{"compound": "YSc2AlN4", "space_group": "P2/m", "method": "MACE-MPA-0 (machine-learned potential)", "formation energy [eV/atom]": -1.55}
{"compound": "Al4As2PSb", "space_group": "Pm", "method": "PBE", "formation energy [eV/atom]": -0.41}
{"compound": "Pt3Rh5", "space_group": "I4/mmm", "method": "PBE", "formation energy [eV/atom]": -0.01}
{"compound": "GaAlAsSb", "space_group": "P3m1", "method": "PBE", "formation energy [eV/atom]": -0.26}
{"compound": "Ga6AsP3Sb2", "space_group": "P1", "method": "PBE", "remark": "doubtful: it includes the strain energy of another functional's geometry", "formation energy [eV/atom]": -0.27}
{"compound": "InGaSe2", "space_group": "R3m", "system": "2D sheet, number of layers: 1", "method": "r2SCAN", "remark": "doubtful: it includes the strain energy of another functional's geometry", "formation energy [eV/atom]": -0.64}
{"compound": "NbWS2Se2", "space_group": "Cm", "system": "sheet, 1 layer", "method": "PBE+D3(BJ)", "formation energy [eV/atom]": -0.77}
{"compound": "Si3GeSn2", "space_group": "Imm2", "method": "PET-OMat-S (machine-learned potential)", "formation energy [eV/atom]": 0.13}
{"compound": "PtAu", "space_group": "P4/mmm", "method": "PET-OMAD-S (machine-learned potential)", "formation energy [eV/atom]": 0.07}
{"compound": "V2FePd", "space_group": "P4/mmm", "method": "PET-OMat-S (machine-learned potential)", "formation energy [eV/atom]": -0.16}
{"compound": "BAlSb2", "space_group": "R3m", "method": "PBE", "formation energy [eV/atom]": 0.30}
{"compound": "Na3LiBr3Cl", "space_group": "R3m", "method": "PBE", "formation energy [eV/atom]": -1.64}
{"compound": "Sr2N", "space_group": "R-3m", "method": "PBE", "remark": "doubtful: it includes the strain energy of another functional's geometry", "formation energy [eV/atom]": -0.54}
{"compound": "Sc4In2Al3GaN10", "space_group": "Cm", "method": "SevenNet-l3i5 (machine-learned potential)", "formation energy [eV/atom]": -1.02}
{"compound": "Sn4Si3GeO16", "space_group": "Immm", "method": "MACE-MPA-0 (machine-learned potential)", "formation energy [eV/atom]": -2.07}
{"compound": "PdNiGe2", "space_group": "Pmm2", "method": "PBE", "formation energy [eV/atom]": -0.27}
{"compound": "NaLaO2", "space_group": "R-3m", "method": "MACE-MPA-0 (machine-learned potential)", "formation energy [eV/atom]": -2.78}
{"compound": "YSc2In2N5", "space_group": "R3m", "method": "PBE", "formation energy [eV/atom]": -0.95}
{"compound": "Li2TaNbO6", "space_group": "R3", "method": "RPBE", "remark": "doubtful: it includes the strain energy of another functional's geometry", "formation energy [eV/atom]": -2.50}
{"compound": "Al3P2As", "space_group": "P3m1", "method": "PBE+D3(BJ)", "remark": "doubtful: it includes the strain energy of another functional's geometry", "formation energy [eV/atom]": -0.54}
{"compound": "NiPt3Si4", "space_group": "Pm", "method": "PBEsol", "formation energy [eV/atom]": -0.70}
{"compound": "Mg2CdZn3O6", "space_group": "Cm", "method": "SevenNet-l3i5 (machine-learned potential)", "formation energy [eV/atom]": -1.74}
{"compound": "In2Ga2SbP3", "space_group": "Cmm2", "method": "PBEsol+D3(BJ)-ATM", "formation energy [eV/atom]": -0.14}
{"compound": "NbSnS2Se2", "space_group": "Cm", "system": "sheet, 1 layer", "method": "MACE-MPA-0 (machine-learned potential)", "remark": "doubtful: it includes the strain energy of another functional's geometry", "formation energy [eV/atom]": -0.57}
{"compound": "Al4SnGeSi2O14", "space_group": "Cm", "method": "r2SCAN", "formation energy [eV/atom]": -2.75}
{"compound": "Sn2SiGeO8", "space_group": "Pmmm", "method": "PBEsol", "formation energy [eV/atom]": -1.88}
{"compound": "Zr2Pt2Si3Ge", "space_group": "Pmm2", "method": "MACE-MPA-0 (machine-learned potential)", "formation energy [eV/atom]": -0.66}
{"compound": "β-PbO", "space_group": "Pbcm", "system": "2D sheet, number of layers: 1", "method": "r²SCAN+D3(BJ)", "formation energy [eV/atom]": -1.22}
{"compound": "tetragonal perovskite NaTaO3", "method": "optB86b-vdW", "remark": "doubtful: it includes the strain energy of another functional's geometry", "formation energy [eV/atom]": -2.85, "experiment": "NaTaO3 (orthorhombic perovskite, Pnma): formation enthalpy -1378 kJ/mol, or -2.856 eV/atom (powder, 298 K, oxide melt solution calorimetry with thermochemical cycle)"}
{"compound": "GeSSe", "space_group": "P21/m", "method": "r²SCAN+D3(BJ)", "remark": "doubtful: it includes the strain energy of another functional's geometry", "formation energy [eV/atom]": -0.25}
{"compound": "TiNbN2", "space_group": "I41/amd", "method": "PBEsol", "formation energy [eV/atom]": -1.56}
{"compound": "VWGe2Si2", "space_group": "P4/mmm", "method": "PBEsol", "formation energy [eV/atom]": -0.28}